Simulation summary

ReO3-type AlF$_3$ by GGA-PBEsol -> volume 11.7 Å³/atom [lab value: AlF3 (R-3c): volume 10.92 Å³/atom (diffraction)]
Sn$_2$S$_3$Te (P3m1) by HSE06+D3(BJ) -> formation energy -0.44 eV/atom
Ga$_5$Zr$_3$ (Pmmm) by r²SCAN -> density 7.168 g/cm³, mean distance to the nearest neighbour 2.828 Å, lattice constant a 3.987 Å, lattice constant b 4.163 Å, lattice constant c 8.686 Å, mean distance from the Zr site to its 12 nearest neighbours 2.962 Å
LiNa$_3$B$_4$C$_4$ (P$\bar{6}$m2) by HSE03 -> calculated band gap 0.43 eV
AlNiPdTi (P$\bar{6}$m2), +1% equibiaxial strain in (10$\bar{1}$0) by EAM (force field) -> energy relative to the unstrained cell 1.001 meV/atom, mean in-plane stress, positive in tension 0.992 GPa
RuPbO$_3$ (Pnma) by r²SCAN -> density of states within about 0.4 eV of the Fermi level 0.354 states/eV per atom, spin polarisation near the Fermi level -65.80 %, largest spin moment on one atom 1.211 μB
SnHgCu$_2$S$_2$Te$_2$ (Fmm2) by GGA-PBEsol -> volume 25.0 Å³/atom
PbFI, two-dimensional crystal, uniaxial ΔL/L$_0$ = +2% along the in-plane direction orthogonal to a shortest lattice vector by N12-SX -> ionization potential 7.00 eV